- bct Sn (I4/mmm): LDA volume 25.9 Å³ per atom [experiment: volume = 29.51 Å³/atom (diffraction)]
- γ-silicon nitride (Fd3̄m): SevenNet-0 (machine-learned potential) volume 8.4 Å³ per atom [experiment: Si3N4 (P63/m): volume = 10.40 Å³/atom (295 K, diffraction)]
- MgBi₂O₅ (Cmcm), at a pressure of 6 GPa: PBE volume 15.6 Å³ per atom
- In₂Ga₂AlAs₅ (Cm): PBEsol volume 24.8 Å³ per atom
- CaSn₂ZnSe₄ (P4mm), at a pressure of 1 GPa: rev-vdW-DF2 volume 25.2 Å³ per atom
- V₅B₂Si T2 phase, (100) plane strained biaxially by +0.8%: PBEsol volume 11.0 Å³ per atom [experiment: unstrained V5B2Si (I4/mcm): volume = 11.38 Å³/atom (diffraction)]
- Sr₂ZrTiO₆ (Fm3̄m): PBE volume 13.4 Å³ per atom
- YRu₃Si₂ (P6/mmm): MACE-MPA-0 (machine-learned potential) volume 16.3 Å³ per atom
- RbAu₃BrICl₂ (P4/mmm): PET-OMat-S (machine-learned potential) (remark: doubtful: it relaxed to a cell whose proportions differ from the given one's by over 8%) volume 31.7 Å³ per atom
- fcc platinum: PBE volume 15.6 Å³ per atom [experiment: volume = 15.08 Å³/atom (diffraction)]
- Ba3Sn2TiO9 (P4/mmm), +1.6% biaxial strain in the (100) plane: PET-MAD-S 1.6+D3(BJ) (machine-learned potential) volume 13.9 Å³ per atom
- Hf2CoPt3Si4 (C222): PBE volume 15.4 Å³ per atom
- BaPbTi₂O₆ (Pm), (001) plane strained biaxially by -1.5%: PBEsol volume 12.3 Å³ per atom
- anatase TiO2 (I41/amd): LDA volume 11.0 Å³ per atom [experiment: volume = 12.01 Å³/atom (diffraction)]
- In₂S₃ (indium sulfide) (R3̄m), (0001) plane strained biaxially by +0.75%: PET-OMat-S+D3(BJ) (machine-learned potential) volume 22.3 Å³ per atom [experiment: unstrained In2S3 (R-3c): volume = 21.83 Å³/atom (diffraction)]
- elpasolite cesium sodium yttrium fluoride: PBE volume 19.4 Å³ per atom
- HfTi₃O₈ (P2), (001) plane strained biaxially by +1%: PET-OMAD-S+D3(BJ) (machine-learned potential) volume 10.5 Å³ per atom
- chalcopyrite magnesium silicon nitride: LDA volume 10.4 Å³ per atom
- Li₂VSe₂ (P4̄m2), treated as non-magnetic: LDA volume 18.6 Å³ per atom
- Ga₃As₂Sb (I4̄m2): PBE+D3 volume 25.5 Å³ per atom
- AgInOSe (I2₁2₁2₁): PBE volume 21.7 Å³ per atom
- LaAgSTe (P2₁/c), (010) plane strained biaxially by +0.8%: LDA volume 24.2 Å³ per atom
- Sc₃InN₄ (P2₁/m), under uniaxial strain of -1.5% in the [100] direction: PBE volume 11.8 Å³ per atom
- Hf₃ZrSe₈ (P2/m): PBE+D3(BJ) volume 24.3 Å³ per atom
- BAs (boron arsenide) (P6₃/mmc): LDA volume 17.6 Å³ per atom [experiment: BAs (F-43m): volume = 13.63 Å³/atom (diffraction)]
- Mg3Zn2S5 (Immm): MACE-MPA-0 (machine-learned potential) volume 17.3 Å³ per atom
- NaCu₇O₄ (C2/m): PBEsol volume 13.3 Å³ per atom
- B₃Al₃As₃Bi₂Sb (Cm): MACE-MPA-0 (machine-learned potential) volume 21.8 Å³ per atom
- Co₂Cu₂AlGaAs₂ (Pm), (100) plane strained biaxially by +2.4%: PET-OMat-S (machine-learned potential) volume 14.3 Å³ per atom
- ZrN (zirconium nitride) (P6₃/mmc), under uniaxial strain of +1% in the [0001] direction: AM05 volume 11.8 Å³ per atom [experiment: unstrained ZrN (Fm-3m): volume = 11.99 Å³/atom (diffraction)]
- Fe₂GeSi (P2₁), at a pressure of 4.5 GPa: MACE-MPA-0 (machine-learned potential) volume 11.4 Å³ per atom
- SnSi₅ (Imm2), at a pressure of 0.5 GPa: GFN1-xTB (tight binding) volume 23.1 Å³ per atom